PBEsol0 run on ordered PbSe₀.₅Te₀.₅ (R3̄m, no. 166) finished: calculated smallest direct gap = 1.530 eV [measured: PbSe0.5Te0.5 (alloy, Fm-3m): band gap 0.3 eV (300 K, optical gap)]
DFT-r2SCAN run on PdCd3 (Pm-3m) finished: density of states within about 0.2 eV of the Fermi level = 0.291 states/eV per atom, mean Fermi velocity = 12.63 10⁵ m/s
DFT (LDA) run on GeSc₂Te₄ (R3̄m, no. 166) finished: volume = 28.6 Å³ per atom
DFT-PBEsol run on cesium tetrabromopalladate(II) (P4/mmm, no. 123) finished: energy of formation = -1.34 eV per atom
GW (G0W0 from PBE) run on β-lead(II) fluoride finished: calculated band gap = 6.23 eV [measured: band gap 5.0 eV (cubic)]
DFT (LDA) run on TiMoSe₄, nanosheet, at the lattice parameters of WMoSe₄ finished: work function = 5.69 eV
SevenNet-l3i5 (machine-learned potential) run on silver bismuth disulfide (R3̄m, no. 166) (remark: without LO-TO splitting) finished: top optical phonon = 239 cm⁻¹
DFT-PBE run on niobium dioxide, nanosheet, +1.6% uniaxial strain along the shortest lattice vector, other dimensions fixed (remark: doubtful: the cells may differ in a second way, such as a distortion that only some of them made, so their differences needn't come from the stated change) finished: work function = 7.02 eV
PET-OMAD-S (machine-learned potential) run on alpha-ZrSi (Pnma), +1.5% biaxial strain in the (010) plane finished: volume = 17.6 Å³ per atom [measured: unstrained ZrSi (Pnma): volume 17.41 Å³/atom (diffraction)]
SevenNet-l3i5 (machine-learned potential) run on Nb5C6 (P63/mcm) finished: volume = 12.4 Å³ per atom
MACE-MPA-0 (machine-learned potential) run on SnPb₄SeTe₄ (R3m, no. 160) (remark: doubtful: it includes the strain energy of another functional's geometry) finished: energy of formation = -0.42 eV per atom
DFT-PBEsol run on β-Ge3N4 (P63/m) finished: calculated smallest direct gap = 2.133 eV